Simulation summary

In2Al4N5P (space group P3m1, No. 156) by PBEsol -> lattice constant a 3.352 Å, lattice constant c 16.59 Å, density 4.511 g/cm³, mean distance to the nearest neighbour 1.956 Å, shortest distance from Al to its first shell of neighbours 1.865 Å, longest distance from Al to its first shell of neighbours 2.010 Å
InFeNP (space group Pmm2, No. 25), -3% biaxial strain parallel to (001) by PBEsol (remark: doubtful) -> density of states within about 0.2 eV of the Fermi level 0.540 states/eV per atom, energy relative to the unstrained cell 21.18 meV/atom
YScInN3 (space group Imm2) by PW91 (remark: doubtful: it includes the strain energy of another functional's geometry) -> formation energy -1.1 eV/atom
BiTaSe4 (space group I41/a, No. 88) by PBE -> hole mass (harmonic mean over directions) 0.505 m_e, energy relative to the Cmmm structure 6.32 meV/atom
Sc3InN4 (space group C2/m, No. 12), 46% unlike-species pairs, C2/m ordering by PBEsol -> volume 12 Å³/atom
NaLaSn2O6 (space group Imm2, No. 44) by r2SCAN -> volume 13 Å³/atom
PbZnTe2, nanosheet, under an in-plane biaxial strain of -0.5% by AM05 (remark: doubtful) -> electron affinity 4.0 eV
TaNb3Si3Ge (space group Pm, No. 6) by PET-MAD-S 1.6 (machine-learned potential) (remark: doubtful: it relaxed to a cell whose proportions differ from the given one's by over 8%) -> volume 16 Å³/atom
Li2PbSi (space group P63/mmc, No. 194), under an applied pressure of 1 GPa by LAK (remark: doubtful) -> density of states within about 0.2 eV of the Fermi level 0.351 states/eV per atom
VFeO3 (space group R32, No. 155) by PBE -> net magnetic moment 1.0 μB/atom; vs expt.: VFeO3 (phase not stated): saturation moment per atom = 0.03 μB (4.2 K, at 11 kG, weak net moment, vibrating coil magnetometer)
Al3GaO6 (space group R-3, No. 148) by PBE -> formation energy -2.7 eV/atom
Ti4Si3Ge (space group P2/m) by r2SCAN (remark: doubtful: it includes the strain energy of another functional's geometry) -> formation energy -0.5 eV/atom
Zn3SSeTe (space group P3m1), -1.5% biaxial strain in the (0001) plane by PBE+D3(BJ) -> theoretical smallest direct gap 0.380 eV
Sb2Te3, sheet by revPBE+D3(BJ) -> ionization energy 4.8 eV
Ge3Sb2S3Te3 (space group Cm) by r2SCAN -> volume 28 Å³/atom
Li2NbBiO6 (space group R3, No. 146), 23% unlike-species pairs, R3 ordering by MACE-MPA-0+D3(BJ) (machine-learned potential) -> energy relative to the R3 order with 46% unlike pairs 70.43 meV/atom
4H-SiC (space group P63mc), started as P63mc (form 2) by PBEsol -> volume 10 Å³/atom; vs expt.: SiC (R3m): volume = 10.33 Å³/atom (diffraction)
In3GaPAs3 (space group Pmm2, No. 25), -1.5% axial strain in the [100] direction by LAK -> volume 27 Å³/atom
HfZr3O8 (space group I-42m, No. 121), +1.5% axial strain in the [001] direction by PBE -> lattice constant a 5.104 Å, lattice constant c 10.69 Å, density 6.916 g/cm³, mean distance to the nearest neighbour 2.066 Å, shortest distance from Hf to its first shell of neighbours 2.056 Å, longest distance from Hf to its first shell of neighbours 2.056 Å
InGaAl2Sb4 (space group Pm, No. 6), -0.5% axial strain in the [001] direction by PBEsol -> energy relative to the unstrained cell 0.173 meV/atom, uniaxial stress, positive in tension -0.351 GPa
PbCl2, nanosheet by PBE -> theoretical smallest direct gap 3.675 eV
MoNbTe4 (space group P-6m2) by PET-OMat-S (machine-learned potential) (remark: doubtful: it includes the strain energy of another functional's geometry) -> formation energy -0.3 eV/atom
SnNF (space group F-43m, No. 216) by PBE (remark: doubtful: it includes the strain energy of another functional's geometry) -> formation energy -0.7 eV/atom
L11 PtCu, -1% axial strain in the [0001] direction by optB86b-vdW -> density of states within about 0.2 eV of the Fermi level 0.438 states/eV per atom, mean Fermi velocity 7.176 10⁵ m/s
KBiHf2O6 (space group P4/mmm, No. 123) by mBJ -> mean electron effective mass 0.61 m_e
MgAgAs-type TiPtGe by LDA -> volume 17 Å³/atom
Ba2LaTaO6 (space group Fm-3m, No. 225) by PBEsol -> theoretical smallest direct gap 3.405 eV
Ti3NbCo8 (space group P-4m2, No. 115), +1% axial strain in the [110] direction by PBEsol -> mean transverse strain -0.307 %
CdSc2Te4 (space group I-4), -4.5% uniaxial strain along [001] by HSEsol -> theoretical smallest direct gap 2.610 eV
Li2TaOsO6 (space group R3, No. 146) by MACE-MPA-0 (machine-learned potential) (remark: without LO-TO splitting) -> highest zone-center phonon frequency 821 cm-1
HfMoCN (space group P3m1, No. 156) by r2SCAN -> density of states within about 0.2 eV of the Fermi level 0.358 states/eV per atom, mean Fermi velocity 3.851 10⁵ m/s
La2Co3Cu3 (space group Pmmm, No. 47) by PET-OMat-S (machine-learned potential) -> bulk modulus 88 GPa